* SnGeO4 (Cmmm): HSE theoretical electronic band gap 3.1 eV
* BaSrPdAg (#38), biaxial ε∥ = +2%, (001) plane: HSE (remark: without LO-TO splitting) highest optical phonon frequency at Γ 120 1/cm
* AgAsS (#62): GGA-PBEsol frequency of the lowest Γ-point optical mode (negative values denote imaginary frequencies) 21.04 1/cm
* RbKS₅ (#8), pressure: 4.5 GPa: r²SCAN longest Rb–X distance (X = first-shell neighbor) 3.421 Å, relative volume change -22.77 %
* Ti5Ga (Cmmm): HISS (remark: without LO-TO splitting) highest optical phonon frequency at Γ 285 1/cm
* MgAl₂Se₄ spinel: AM05 frequency of the lowest Γ-point optical mode (negative values denote imaginary frequencies) 83.90 1/cm
* PdAgO₂ (#10): LDA theoretical electronic band gap 0.0 eV
* TeCl₃ (#8), pressure: 4 GPa: r²SCAN+rVV10 atomic volume 25 A^3/atom
* SrMg₂H₆ (#123): optB86b-vdW Debye temperature from elastic wave velocities 487.0 K
* Ta₈Co₃C (#89): MACE-MPA-0 (machine-learned potential) arithmetic mean of the Voigt and Reuss shear moduli 69.79 GPa, modulus of elasticity (Hill average) 190.9 GPa, elastic stiffness constant C11 371.4 GPa, elastic stiffness constant C12 218.1 GPa, elastic stiffness constant C13 189.5 GPa, elastic stiffness constant C33 272.7 GPa
* B₄NPAs₂ (#6): MACE-MPA-0 (machine-learned potential) (remark: without LO-TO splitting) highest optical phonon frequency at Γ 678 1/cm
* β-tungsten monoboride (#63), under uniaxial strain of -1.2% in the [010] direction: GGA-PBEsol (remark: without LO-TO splitting) highest optical phonon frequency at Γ 662 1/cm
* MgRuGa (Pmmm), +0.8% biaxial strain in the (100) plane: r²SCAN frequency of the lowest Γ-point optical mode (negative values denote imaginary frequencies) 144.9 1/cm
* Sr₆Te₂S₃Se (#5): r²SCAN+D3(BJ)-ATM enthalpy of formation -2.3 eV atom⁻¹
* ZrRh2Li (P4/mmm), +2.4% shear strain between [110] and [001]: r²SCAN electronic DOS in a window of about ±0.2 eV centered on the Fermi energy 0.432 states/eV per atom, ⟨vF⟩ 5.337 10⁵ m/s, strain energy per atom 1.767 meV per atom, tangential stress 1.586 GPa
* wolframite InTaO4 (P2/c): HISS+SOC theoretical smallest direct gap 6.525 eV
* NaCl-type barium selenide: vdW-DF3-opt1 atomic volume 35 A^3/atom; vs experimental value: volume 35.94 Å³/atom (diffraction)
* Zn2CuAl3 (P-3m1): r²SCAN electronic DOS in a window of about ±0.2 eV centered on the Fermi energy 0.363 states/eV per atom
* Mg2Sc6C (Fm-3m): mBEEF enthalpy of formation -0.2 eV atom⁻¹
* CaTaGe (#129): MS1 atomic volume 22 A^3/atom
* RuNi2Al3 (P4/mmm): MS-PBEl enthalpy of formation -0.7 eV atom⁻¹
* KScTe₂ (#164): GGA-PBEsol compression modulus 33 GPa
* Zn₅S₂SeTe₂ (#119): r²SCAN mh* (harmonic average over directions) 0.323 m₀
* BaCo2F6 (P-31m): HSE frequency of the lowest Γ-point optical mode (negative values denote imaginary frequencies) 82.92 1/cm
* In₂Ga₂Se₂STe (#8): rVV10 atomic volume 29 A^3/atom
* KNa₃H₂O₂Cl₂ (#6): r²SCAN ⟨ε∞⟩ 2.351, polarization-averaged long-wavelength refractive index 1.533
* AgSbS (#62): HSE theoretical smallest direct gap 0.898 eV
* Ta₃Mo (#10): rMS-RPBEl electronic DOS in a window of about ±0.2 eV centered on the Fermi energy 1.031 states/eV per atom, ⟨vF⟩ 4.596 10⁵ m/s
* LaAl₄ (#139): GGA-PBEsol enthalpy of formation -0.3 eV atom⁻¹; vs experimental value: LaAl4 (β'): formation enthalpy -176 kJ/mol
* SnGeSi4 (P3m1), +1.6% uniaxial strain along [0001], other dimensions held: PET-MAD-S 1.6 (machine-learned potential) frequency of the lowest Γ-point optical mode (negative values denote imaginary frequencies) 39.13 1/cm
* WZrS2Se2 (P3m1): HSE06+D3(BJ) electronic DOS in a window of about ±0.2 eV centered on the Fermi energy 0.196 states/eV per atom
* Ti₂VAlC₂ (#156): GGA-PBEsol enthalpy of formation -0.8 eV atom⁻¹